Compound	Space group	System	measured	Method	Remark	Result
ZrPI	P3m1	-	-	GW (G0W0 from LDA)	-	computed direct band gap 2.378 eV
Ru$_{2}$BiKO$_{6}$	Imm2, no. 44	-1.5% strain applied along the [001] axis	-	r2SCAN	-	atomic volume 12.1 Å3/atom
SnO	-	sheet, uniaxial Δa/a$_{0}$ = +1% at fixed transverse dimensions, with a the shortest lattice vector	-	r2SCAN	-	energy difference ΔE with respect to the unstrained lattice 0.281 meV/atom; uniaxial stress (tension positive) 0.437 N/m
IrSe$_{2}$	Pa$\bar{3}$, no. 205	-	IrSe2 (Pnma): volume = 19.35 Å³/atom (diffraction)	PBE	-	atomic volume 18.9 Å3/atom
TiZr$_{3}$O$_{8}$	Pmm2, no. 25	-	-	MACE-MPA-0 (machine-learned potential)	-	formation energy -3.36 eV per atom
WHfCSi	R3m, no. 160	-	-	PBE	-	density of states within about 0.2 eV of the Fermi energy 0.392 states/eV per atom; ⟨v$_{F}$⟩ 3.894 10⁵ m/s
LuKS$_{2}$	R$\bar{3}$m, no. 166	-	-	PBE	-	average electron effective mass 0.54 m0
FeCuP	P$\bar{6}$2m, no. 189	-	-	PBE	-	lattice parameter a 6.004 Å; cell parameter along the c axis 3.457 Å; density ρ 6.940 g/cm3; average distance from each atom to its closest neighbor 2.304 Å
Ga$_{2}$O$_{3}$	P$\bar{3}$m1, no. 164	-	Ga2O3 (C2/m): volume = 10.44 Å³/atom (273 K, diffraction)	PET-OMat-S (machine-learned potential)	-	atomic volume 11.3 Å3/atom
Sc$_{2}$SrB$_{2}$O$_{7}$	R32, no. 155	-	-	r2SCAN+rVV10	doubtful	directional harmonic mean hole mass ⟨1/m$_{h}$*⟩⁻¹ 4.845 m0
Sn$_{5}$Ge$_{11}$	P3m1, no. 156	-	-	GFN1-xTB (tight binding)	-	atomic volume 26.8 Å3/atom
SnTiPb$_{2}$O$_{6}$	P4mm, no. 99	-	-	PBEsol+U	-	directional harmonic mean hole mass ⟨1/m$_{h}$*⟩⁻¹ 0.705 m0